Simulation summary

DFT-PBEsol predicts that the Si$_{B}$ defect in a sheet of boron nitride (6.25% Si) has a net spin magnetic moment per cell of 1 Bohr magnetons and a largest on-site spin moment of 0.244 Bohr magnetons.
HSE06@PBE gives MgO (space group Fm-3m) a theoretical band gap of 6.2 eV. In the lab, it shows a band gap of 7.8 eV.
DFT-PBE predicts that a 2D slab of monoclinic CoNiBr$_{4}$ (space group C2/m, No. 12) (1 layer) (remark: doubtful: it includes the strain energy of another functional's geometry) has a formation enthalpy of -0.5 eV per atom.
DFT-PBE gives the (010) surface of Ta2O5 (space group Cmmm) (13.1 Å film) an ionization energy of 5.6 eV.
DFT-PBEsol predicts that a neutral vacant Si site in CeCo₂Si₂ (space group I4/mmm, No. 139) (25-atom host supercell) has an average nearest-neighbor outward relaxation at the defect site of 0.029 Å and a maximum atomic displacement in the host lattice of 0.093 Å.
DFT (LDA) predicts that the Br$_{Se}$ defect (site 3 of 4) in monoclinic Hf$_{3}$TiSe$_{8}$ (space group P2/m, No. 10) (1 in 16) (remark: doubtful: it includes the strain energy of another functional's geometry) has a substitutional energy of -0.6 eV.
DFT (LDA) gives the (100) facet of orthorhombic cobalt monophosphide (12.5 Å film) a density of states within about 0.2 eV of the Fermi energy of 0.568 states/eV per atom.
DFT (LDA) gives the (110) surface of SnS (space group Pnma) (3.8 Å film) an ionization energy of 5.3 eV. Measurements on SnS (Pnma) find an ionisation energy of 4.71 eV (single crystal, 300 K, XPS).
DFT-PBEsol gives cubic Cs$_{2}$MgZnF$_{6}$ (space group Fm-3m, No. 225) an ε(0) of 8.
DFT-PBEsol gives the (100) surface of Co5Ge2Si3 (space group C2/m) (17.9 Å film) a mean nearest-neighbour distance of 2.313 Å, a height difference between the highest and lowest nuclei in the film of 16.91 Å and a shortest nearest-neighbor distance of 2.179 Å.
DFT-r2SCAN predicts that tetragonal ScV$_{4}$N$_{5}$ (space group P4/mmm, No. 123) has a density of states within about 0.4 eV of the Fermi energy of 0.511 states/eV per atom.
WC gives the (100) facet of orthorhombic In$_{3}$NAs$_{2}$ (space group Imm2, No. 44) (8.0 Å film) an ionization energy of 5.1 eV.